DFT results

Task: estimate the PET-OMat-S (machine-learned potential) result for NbTiCN [P3m1].
Answer: Voigt–Reuss–Hill shear modulus 126.9 GPa, E_Hill 323.3 GPa, c11 398.9 GPa, c12 93.76 GPa, c13 178.6 GPa and c33 492.0 GPa
In the lab, NbTiCN (alloy, Fm-3m) shows a Young's modulus of 460 GPa (sound velocity).